Calculated properties

Calculations on InKSe2 in I-42d, #122 with DFT-PBEsol yield a mean electron effective mass of 0.24 electron masses.

With r2SCAN+rVV10, we obtain for PtSe6SnTi in Cm, #8 a mean distance from the Se site to its 3 nearest neighbours of 2.604 Å.

With PET-OMat-S+D3(BJ) (machine-learned potential), we obtain for Sb2SSeTe in C2/m (-3% biaxial strain in the (100) plane) a volume of 26.7 Å³ per atom.

Calculations on Rb2SSb2Se3 in P1, #1 with MS2 yield a calculated band gap of 1.69 eV.

With DFT-PBEsol, we obtain for CaO4Ru in I4_1/a, #88 (remark: not the ground state) a formation energy of -1.66 eV per atom.

Calculations on MnNb2Se4 in C2/m, #12 (spins antiparallel between neighbouring (001) planes) with DFT-r2SCAN yield a density of states within about 0.4 eV of the Fermi level of 0.331 states/eV per atom and a largest spin moment on one atom of 4.119 μB.

Calculations on C22H12N2O2S in P-1 (at 2 GPa) with PET-OMat-S+D3(BJ) (machine-learned potential) yield a lowest optical phonon at the zone centre (negative if imaginary) of 44.22 cm⁻¹.

Calculations on AuBr2I3K2 in P-1, #2 with BEEF-vdW yield a calculated band gap of 0.32 eV.

Calculations on InS in P6_3/mmc, #194 (at p = 2 GPa) with rev-vdW-DF2 yield a hole mass (harmonic mean over directions) of 0.221 m_e.

Calculations on SeTe3Ti in Ama2, #40 (keeping the HfTe3Se lattice) with optB88-vdW yield a density of states within about 0.2 eV of the Fermi level of 0.293 states/eV per atom.

With BEEF-vdW, we obtain for CdO6Pb2Se in Fm-3m, #225 (remark: doubtful: the cell is unstable against strain in DFT) an elastic constant C11 of 192.4 GPa, an elastic constant C12 of 79.89 GPa and an elastic constant C44 of -55.97 GPa.

Calculations on Se6TiZr2 in P-31m, #162 with PET-OMat-S (machine-learned potential) (remark: doubtful: it includes the strain energy of another functional's geometry) yield a formation energy of -1.25 eV per atom.

Calculations on TaTiW5 in Fmm2, #42 with DFT-HSE06 yield a volume of 16.1 Å³ per atom.

With PBEsol+DMFT, we obtain for CrCuP2Se6 in C2, #5 a largest lasting moment of a d shell in the paramagnet of 3.232 μB and a largest instantaneous moment of a d shell of 3.427 μB.

With DFT-r2SCAN, we obtain for AuBa6Ni in P-31c, #163 a volume of 51.0 Å³ per atom.

With HSE03, we obtain for C2SiTi in P6_3mc, #186 (under uniaxial strain of -0.75% in the [11-20] direction) a calculated smallest direct gap of 1.803 eV.

Calculations on CuLaS2 in P6_3/mmc, #194 with DFT-HSE06 yield a volume of 29.6 Å³ per atom. Experiment gives CuLaS2 (P21/c) a volume of 20.86 Å³/atom (diffraction).

With MACE-MPA-0 (machine-learned potential), we obtain for Nb3Mo2Ru5 in P4/mmm a formation energy of -0.05 eV per atom.

Calculations on Au4Ge in I4/m, #87 with DFT-PBEsol (remark: without LO-TO splitting) yield a highest zone-center phonon frequency of 129 cm⁻¹.

Calculations on Al6Ge5 in R-3c, #167 with HSE12 yield a calculated smallest direct gap of 1.350 eV.

With DFT-PBEsol, we obtain for MnNb2O6 in P4_2/mnm, #136 a calculated band gap of 0.33 eV.

With DFT (LDA), we obtain for BaCaHf2O6 in Amm2, #38 a calculated smallest direct gap of 3.980 eV.

With r2SCAN+D3(BJ), we obtain for SeTe in C2/m, #12 a shortest distance from Te to its first shell of neighbours of 2.842 Å and a longest distance from Te to its first shell of neighbours of 2.980 Å.

Calculations on Al4AsGa2P5 in P3m1, #156 with DFT-PBEsol yield a formation energy of -0.49 eV per atom.

With r2SCAN+rVV10, we obtain for Hf2Se3Te3V in P3m1, #156 a density of states within about 0.2 eV of the Fermi level of 0.353 states/eV per atom, a spin polarisation near the Fermi level of 58.18 % and a largest spin moment on one atom of 1.637 μB.

With PBEsol+U, we obtain for CaCu2O2 in I4_1/amd, #141 a volume of 12.8 Å³ per atom.

Calculations on KP6 in Pm-3m, #221 with N12 yield a formation energy of 0.51 eV per atom.

Calculations on FeSi3Zr2 in P6_3/mmc, #194 with vdW-DF3-opt1 yield a volume of 14.5 Å³ per atom.

With PET-OMat-S (machine-learned potential), we obtain for BaCo2Si in P6_3/mmc, #194 (biaxial ε_∥ = -1.2%, (0001) plane) an energy relative to the unstrained cell of 3.834 meV/atom and a mean in-plane stress, positive in tension of -2.553 GPa.

Calculations on Zr4MoN4 in I4/m (-0.75% biaxial strain in the (001) plane) with DFT-r2SCAN yield a lattice constant a of 7.018 Å, a lattice constant c of 4.603 Å, a density of 7.571 g/cm³, a mean distance to the nearest neighbour of 2.212 Å, a shortest distance from Zr to its first shell of neighbours of 2.211 Å and a longest distance from Zr to its first shell of neighbours of 2.302 Å.

Calculations on Ir3Nb2Zn in P4/mmm, #123 with MACE-MPA-0 (machine-learned potential) yield an elastic constant C44 of 105.3 GPa, a Poisson's ratio (Hill average) of 0.333, a longitudinal speed of sound in a polycrystal of 4.845 km/s, a transverse speed of sound in a polycrystal of 2.422 km/s and an elastic Debye temperature of 324.3 K.

With OFR2, we obtain for VAu in P4/mmm (+3% uniaxial strain along [001]) a volume of 15.0 Å³ per atom.